Computed values

- Hf2CrCN2 (space group I4/mmm): GGA-PBEsol (remark: not the ground state) atomic volume 10.8 Å³ per atom
- cubic SnV3Ge4 (space group No. 215): MACE-MPA-0 (machine-learned potential) atomic volume 24.2 Å³ per atom
- orthorhombic NaTlO (space group No. 62), at 8 GPa: GGA-PBE atomic volume 15.9 Å³ per atom
- monoclinic ordered Sn0.5Ge0.5Te (space group No. 6): revPBE atomic volume 32.2 Å³ per atom
- cubic Eu2HgIn (space group No. 225): PET-OMat-S (machine-learned potential) atomic volume 30.6 Å³ per atom
- bcc molybdenum, (001) in-plane biaxial strain of +1.5%: PET-OMat-S (machine-learned potential) atomic volume 16.1 Å³ per atom; vs expt.: unstrained Mo (Im-3m): volume = 15.57 Å³/atom (diffraction)
- chalcopyrite silver selenogallate: MACE-MPA-0 (machine-learned potential) atomic volume 25.8 Å³ per atom; vs expt.: volume = 24.26 Å³/atom (diffraction)
- cubic Mg3Fe3As4 (space group No. 215): GGA-PBEsol (remark: not the ground state) atomic volume 18.1 Å³ per atom